crystal & symmetry & system & theory & remark & result & lab value \\
\hline
PbFCl-type neodymium oxychloride & - & - & HSE06 & 4f levels left out & computed energy gap 6.15 eV & NdOCl (P4/nmm): band gap 4.57 eV (nanostructure) \\
cubic Zn$_{4}$Te$_{3}$S & #215 & - & r2SCAN+rVV10 & - & rigidity modulus 27 GPa; Young's modulus 70 GPa & - \\
rhombohedral Th$_{3}$PN$_{3}$ & #160 & temperature: 600, bands: hse06, carriers: holes, doping: 19 & phonons at Γ and the response to a field (r2SCAN) & - & relative permittivity ε$_{r}$ (static, AMSET input) 32.1; effective PO phonon energy ħω_PO 58 meV & - \\
cubic Ba$_{2}$CePtO$_{6}$ & #225 & - & Boltzmann equation in r2SCAN & - & proportion of κ$_{L}$ due to wave-like phonon tunnelling at 300 K (Boltzmann equation, r2SCAN) 6.10 %; max-to-min anisotropy ratio of the phonon thermal conductivity at 300 K from r²SCAN BTE calculations 1.00; 300 K lattice thermal conductivity (LTC) in the lowest-κ direction from r2SCAN Boltzmann transport calculations 5.76 W/(m K); r2SCAN Boltzmann-equation mean phonon linewidth relative to frequency at 300 K 1.86 %; average κ$_{L}$ (r2SCAN, 300 K) 5.76 W/(m K) & - \\
tetragonal YPt$_{2}$Al$_{2}$ & #129 & - & r2SCAN & - & enthalpy of formation -1.22 eV atom⁻¹ & - \\
cubic TiNb$_{3}$N$_{4}$ & #221 & - & r2SCAN, for the best-conducting or the mean polarisation & above a zero of ε1 at 3.53 eV that is too damped to count & energy of the lowest-lying plasmon mode for the most conducting or the mean polarization 16.01 eV & - \\
trigonal SrIr$_{2}$P$_{2}$ & #154 & - & r2SCAN+rVV10 & - & D$_{calc}$ 9.63 g/cc; formation energy with respect to competing phases -96 meV per atom; atomization energy per atom 5.84 eV atom⁻¹ & - \\
ScNi2Ga & Fm-3m & - & r2SCAN & - & intrinsic resistivity at 300 K 19.9 μΩ cm & - \\
Ni15Ti4O24 & P-3m1 & temperature: 300, grain: 1 & r2SCAN+U & - & four-phonon scattering fraction for heat-carrying modes at 300 K from the Boltzmann transport equation with r2SCAN+U 3.1 %; Λ$_{50}$ (r2SCAN+U phonon BTE, 300 K) 136.9 nm & - \\
monoclinic niobium oxyphosphate & #9 & - & r2SCAN, of the electrons alone, at long wavelengths & - & birefringence Δn 0.161; refractive index n 1.919 & - \\
rhombohedral Sr$_{3}$B$_{2}$O$_{6}$ & #167 & temperature: 300 & Boltzmann equation in PET-MAD, on a structure that the potential relaxed and DFT didn't & - & mean lattice thermal conductivity κ$_{L}$ at 300 K (BTE, machine learning potential) 1.15 W/(m K); lattice thermal conductivity along the most conductive direction at 300 K from the Boltzmann transport equation with a machine-learned potential 1.21 W/(m K); lowest directional lattice thermal conductivity at 300 K from the Boltzmann transport equation with a machine-learning interatomic potential 1.02 W/(m K); ratio of maximum to minimum directional lattice thermal conductivity at 300 K from the Boltzmann transport equation with a machine learning interatomic potential 1.19; isotopically pure mean κ$_{L}$ at 300 K (MLIP, BTE) 1.20 W/(m K); average phonon broadening relative to mode frequency at 300 K from the BTE with a machine-learning force field 6.02 % & - \\
rhombohedral In$_{3}$SiO$_{6}$ & #148 & - & r2SCAN & - & D$_{calc}$ 6.49 g/cc; formation energy with respect to competing phases 238 meV per atom; atomization energy per atom 4.81 eV atom⁻¹; density of states at the Fermi level 0.11 per eV per atom & - \\
tetragonal Nb$_{6}$RhPd(101) & #123 & - & r2SCAN & - & γ$_{surf}$ 2.49 J m⁻² & - \\
rhombohedral Ca$_{4}$TeSe$_{3}$(11-20) & #160 & - & r2SCAN+rVV10 & - & IP 5.26 eV & - \\
monoclinic barium dititanate & #5 & - & HSE06 & - & electronic dielectric constant 4.47; frequency of the lowest Γ-point optical mode 69 cm^-1; maximum phonon frequency ω$_{max}$ at Γ (with NAC) 918 cm^-1 & - \\
Ca2Ru3CuGe4 & P-4m2 & - & r2SCAN & - & rigidity modulus 47 GPa; Young's modulus 123 GPa & - \\